DFT results

intermetallic CaMg$_3$Zn$_2$Bi$_4$ (C2/m) was studied in r2SCAN+rVV10, where its average volume per atom equals 27.2 Å³ per atom.

intermetallic Ba$_2$Sn (Fm-3m) was studied in the RPA on formation and cohesion (on r2SCAN's orbitals) (remark: from white Sn), where its RPA-calculated E$_{form}$ equals -0.67 eV atom⁻¹.

the nickel iridium sulfide Ni$_2$Ir$_2$S$_5$ (Pbcn) was studied in r2SCAN+rVV10, where its ΔH$_f$ equals -0.42 eV atom⁻¹.

Cs$_4$LiMgFe$_2$(CN)$_{12}$ (R-3m) was studied in r²SCAN, where its modulus of elasticity in shear equals 10 GPa and its elastic modulus (E) equals 29 GPa.

CuCF$_6$ (P2$_1$) was studied in r2SCAN+rVV10, where its average volume per atom equals 12.5 Å³ per atom.

Within r2SCAN+rVV10, intermetallic AuZn$_2$Bi (P2$_1$/m) is found to have an average volume per atom of 20.5 Å³ per atom.

As measured, YFe2Ge2 (I4/mmm) has a band gap of 0 eV (a metal, no gap). the yttrium iron germanide YFe$_2$Ge$_2$ (I4/mmm) (double counting: fixed, bands: r2scan, kelvin: 600) was studied in r2SCAN+DMFT at 600 K with a fixed double counting, paramagnetic, where its calculated paramagnetic-phase band gap from dynamical mean-field theory equals 0.0 eV, its largest long-lived local moment of the paramagnet along a single axis from dynamical mean-field theory equals 0.66 μ_B and its largest single-axis instantaneous local moment from dynamical mean-field theory equals 1.85 μ_B.

MnIn$_2$Te$_3$Se (Pmm2) was studied in r2SCAN+rVV10, where its maximum local magnetic moment equals 4.33 μ_B, its magnetization equals 0.00 T and its energy by which FM order is favored over the best competing order equals -85 meV per magnetic atom.

In the lab, AlPO4 (phase not stated) shows an optical gap of 8.1 eV. AlPO$_4$ (Pnma) was studied in r²SCAN, where its calculated band gap E$_g$ equals 6.52 eV.

Ra$_3$Fe$_2$ZrTi$_2$Ge$_2$N$_6$(001) (P4/nmm) (spin polarization neglected) was studied in r²SCAN, where its WF equals 1.61 eV.

the niobium nitride NbN (P-62m) was studied in r²SCAN, where its magnetization M equals 0.00 μ_B/atom.

Within PBEsol+DMFT at 600 K with a fixed double counting, paramagnetic, Pd9Te (P4/nmm) (double counting: fixed, bands: pbesol, kelvin: 600) is found to have a calculated paramagnetic-phase band gap from dynamical mean-field theory of 0.0 eV, a DMFT mass enhancement of 1.20, a DMFT electronic specific heat coefficient per formula unit of 36.0 mJ/(mol K²), a largest long-lived local moment of the paramagnet along a single axis from dynamical mean-field theory of 0.10 μ_B and a largest single-axis instantaneous local moment from dynamical mean-field theory of 0.75 μ_B.

Ca$_4$ScAsS$_4$(111) (P4/nmm) was studied in r²SCAN, where its surface energy γ equals 0.60 J/m^2.

Within derived from G0W0@HSE06, Na$_6$Cd$_2$O$_2$(O$_2$)$_3$ (P3m1) is found to have a G0W0 correction to the HSE06 band gap of 1.04 eV.

K$_3$AlTa$_4$Si$_2$O$_{17}$ (C2/m) was studied in r²SCAN, where its modulus of elasticity in shear equals 144 GPa and its elastic modulus (E) equals 355 GPa.

As measured, WS2 (P63/mmc) has a cohesive energy of 5.78 eV per atom. As measured, WS2 (hexagonal, P63/mmc) has a density of 7.5 g/cm³ (298 K). Within r2SCAN+rVV10, the tungsten sulfide WS$_2$ (P-6m2) is found to have a theoretical density of 6.93 g/cm3, an energy above the convex hull of competing phases of 24 meV atom⁻¹ and a crystal binding energy relative to isolated atoms of 5.74 eV atom⁻¹.

NaMgIrH6 (R-3m) was studied in r²SCAN, where its ΔH$_f$ equals -0.48 eV atom⁻¹.

AgNiPS$_4$ (C2/m) was studied in r2SCAN+rVV10, where its magnetization M equals 0.00 μ_B/atom.

the cobalt boride Co$_6$B (Pmmn) was studied in r²SCAN (remark: the magnetic order is undecided), where its magnetization M equals 1.45 μ_B/atom.

Ru$_2$SeS$_3$ (R-3) was studied in r2SCAN+rVV10, where its K$_0$ equals 177 GPa.

Within r²SCAN, the vanadium palladium germanide VPdGe (I-4m2) is found to have a ΔH$_f$ of -0.19 eV atom⁻¹.

Cu$_{15}$O$_{12}$(AsO$_4$)$_2$ (P-1) was studied in HSEsol, where its magnetization M equals 0.00 μ_B/atom.

MgNiMnO4 (C2/c) was studied in r2SCAN+U, where its theoretical density equals 4.68 g/cm3 and its energy above the convex hull of competing phases equals 17 meV atom⁻¹.

KBa$_2$SrCrTiRu$_2$O$_{12}$ (R3m) was studied in r²SCAN, where its energy gain ΔE of the lowest spin order identified, collinear or noncollinear, vs. the candidate's own order equals 0.0 meV per magnetic atom, its energy gain of noncollinear order at fixed geometry equals 0.0 meV per magnetic atom, its E(lowest collinear) − E(noncollinear) equals 0.0 meV per magnetic atom, its stabilisation energy of non-coplanar magnetic order with respect to the lowest-energy planar or collinear order equals 0.0 meV per magnetic atom, its E$_{FM}$ − E$_{min}$ (minimum over collinear and non-collinear orders) equals 193 meV per magnetic atom and its magnetization allowing for noncollinear spins equals 0.00 T.

Within r²SCAN, intermetallic MnPdGa$_4$ (I4/mmm) is found to have an average volume per atom of 17.0 Å³ per atom.

Within r2SCAN+rVV10, the copper molybdenum telluride Cu$_2$MoTe$_5$ (P-1) is found to have an average volume per atom of 26.8 Å³ per atom.

the copper nickel sulfide Cu$_2$Ni$_3$S$_4$ (P-43m) was studied in r2SCAN+rVV10, where its magnetization M equals 0.10 μ_B/atom.

the barium zinc platinum telluride BaZnPtTe$_3$ (Pmc2$_1$) was studied in r²SCAN, where its theoretical density equals 7.16 g/cm3, its energy above the convex hull of competing phases equals 85 meV atom⁻¹ and its crystal binding energy relative to isolated atoms equals 3.63 eV atom⁻¹.

Measurements on FeSe2 (Pnnm) find a band gap of 1.0 eV (orthorhombic). Within GGA-PBEsol, marcasite-type FeSe$_2$ (Pnnm) is found to have a calculated band gap E$_g$ of 0.34 eV.

Within r²SCAN, In2WO3 (P-1) is found to have an average volume per atom of 16.3 Å³ per atom.

Within derived from r2SCAN and from AFQMC on cohesion (with the RPA's size correction), the copper gallium aluminum sulfide Cu$_2$GaAlS$_4$ (I-4) is found to have a volume-normalised AFQMC cohesive energy of 0.223 eV/Å³.

the barium scandium selenide Ba$_2$Sc$_2$Se$_5$ (Pnma) was studied in r²SCAN, where its theoretical density equals 4.77 g/cm3, its energy above the convex hull of competing phases equals 80 meV atom⁻¹ and its crystal binding energy relative to isolated atoms equals 4.86 eV atom⁻¹.